First-principles data

Within HSE06+BSE, ScGaAl₂N₄ (space group Cmmm) is found to have a refractive index n at 589 nm with electron-hole interaction of 2.557.
Sr₂Sc₂O₅ (space group C2/m) (at 5 GPa) was studied in G0W0+BSE, where its refractive index n at 589 nm with electron-hole interaction equals 2.065.
BaSiP2O8 (space group C2/m) was studied in G0W0+BSE, where its refractive index n at 589 nm with electron-hole interaction equals 1.677.
Within G0W0+BSE, Sr₂CaS₃ (space group P3̄m1) is found to have a refractive index n at 589 nm with electron-hole interaction of 2.242.
Within G0W0+BSE, perovskite BaSnO₃ is found to have a refractive index n at 589 nm with electron-hole interaction of 2.093. As measured, it has a refractive index of 2.07 (single crystal, at 800 nm, melt-grown, ellipsometry).
Hf3ZrO8 (space group P-4m2) was studied in HSE06+BSE, where its refractive index n at 589 nm with electron-hole interaction equals 2.283.
InB₃N₄ (space group P4̄3m) (-1% biaxial strain in the (111) plane) was studied in HSE06+BSE, where its refractive index n at 589 nm with electron-hole interaction equals 2.390.
Within G0W0+BSE, CsMgCl₃ (space group Pm3̄m) (on the lattice of CsCdCl3) is found to have a refractive index n at 589 nm with electron-hole interaction of 1.701.
Within G0W0+BSE, rock-salt MgSe (-2% biaxial strain in the (001) plane) is found to have a refractive index n at 589 nm with electron-hole interaction of 2.743. In the lab, unstrained MgSe (rock salt, Fm-3m) shows a refractive index of 2.44 (at 589 nm).
Sr₂ZnO₂Br₂ (space group C2/m) (+0.5% biaxial strain in the (100) plane) was studied in HSE06+BSE, where its refractive index n at 589 nm with electron-hole interaction equals 2.052.
Within G0W0+BSE, MgGa₂SiN₄ (space group I4̄2m) (-1.5% biaxial strain in the (001) plane) is found to have a refractive index n at 589 nm with electron-hole interaction of 2.221.
c-BAs (+1% uniaxial strain along [001]) was studied in G0W0+BSE, where its refractive index n at 589 nm with electron-hole interaction equals 3.380. As measured, unstrained BAs (F-43m) has a refractive index of 3.04 (at 908 nm, Fabry-Perot interference).
Within HSE06+BSE, Ni2In-type CaF2 (space group P63/mmc) is found to have a refractive index n at 589 nm with electron-hole interaction of 1.642. In the lab, CaF2 (Fm-3m) shows a refractive index of 1.41 (3-5 um infrared band).
CdB₂GeO₆ (space group R3̄) was studied in HSE06+BSE, where its refractive index n at 589 nm with electron-hole interaction equals 1.948.
SnSi₃O₈ (space group Cmmm) was studied in G0W0+BSE, where its refractive index n at 589 nm with electron-hole interaction equals 1.801.
Within G0W0+BSE, K2TlInO4 (space group P2/m) is found to have a refractive index n at 589 nm with electron-hole interaction of 2.150.
Zn₂ZrO₄ (space group Pbam) was studied in HSE06+BSE, where its refractive index n at 589 nm with electron-hole interaction equals 2.111.
Within HSE06+BSE, wurtzite BeS (space group P6₃mc) (+2% biaxial strain in the (0001) plane) is found to have a refractive index n at 589 nm with electron-hole interaction of 2.478.
Within evGW+BSE, BeC₂ (space group P4₂/mnm) is found to have a refractive index n at 589 nm with electron-hole interaction of 2.470.
Within HSE06+BSE, CaTlSeI (space group R3m) is found to have a refractive index n at 589 nm with electron-hole interaction of 2.703.
Within HSE06+BSE, Mg₂GeO₄ (space group Fddd) is found to have a refractive index n at 589 nm with electron-hole interaction of 1.855. As measured, Mg2GeO4 (Fd-3m) has a refractive index of 1.769 (powder, at 589 nm, grain immersion in white light).
Within HSE06+BSE, MgZnO₂ (space group Cmmm) (+0.5% biaxial strain in the (001) plane) is found to have a refractive index n at 589 nm with electron-hole interaction of 1.928.
Bi2InO4F (space group C2/m) was studied in HSE06+BSE, where its refractive index n at 589 nm with electron-hole interaction equals 2.517.
Within HSE06+BSE, monoclinic Ga₂O₃ is found to have a refractive index n at 589 nm with electron-hole interaction of 1.960. Measurements on it find a refractive index of 1.92 (at 589 nm).
Mg₂TaN₃ (space group Cmc2₁) was studied in HSE06+BSE, where its refractive index n at 589 nm with electron-hole interaction equals 2.436.
Within HSE06+BSE, NaBiHf₂O₆ (space group R3) is found to have a refractive index n at 589 nm with electron-hole interaction of 2.335.
Within HSE06+BSE, MgO (space group P63mc) (on the lattice of ZnO) is found to have a refractive index n at 589 nm with electron-hole interaction of 1.790. Experiment gives unstrained MgO (periclase, Fm-3m) a refractive index of 1.735 (at 589 nm).
Within HSE06+BSE, hexagonal GaN (+2.4% uniaxial strain along [1-100]) is found to have a refractive index n at 589 nm with electron-hole interaction of 2.481. Measurements on unstrained GaN (P63mc) find a refractive index of 2.33.
Within HSE06+BSE, AlN (space group F4̄3m) is found to have a refractive index n at 589 nm with electron-hole interaction of 2.125. Experimentally, AlN (P63mc) has a refractive index of 2.11 (at 1550 nm, 300 K).
MnNb₂O₆ (space group C2/m) was studied in HSE06+BSE, where its refractive index n at 589 nm with electron-hole interaction equals 2.177.
GaAl₂N₂P (space group P2₁) was studied in HSE06+BSE, where its refractive index n at 589 nm with electron-hole interaction equals 2.719.
SrGa₂Se₄ (space group I422) was studied in HSE06+BSE, where its refractive index n at 589 nm with electron-hole interaction equals 2.732.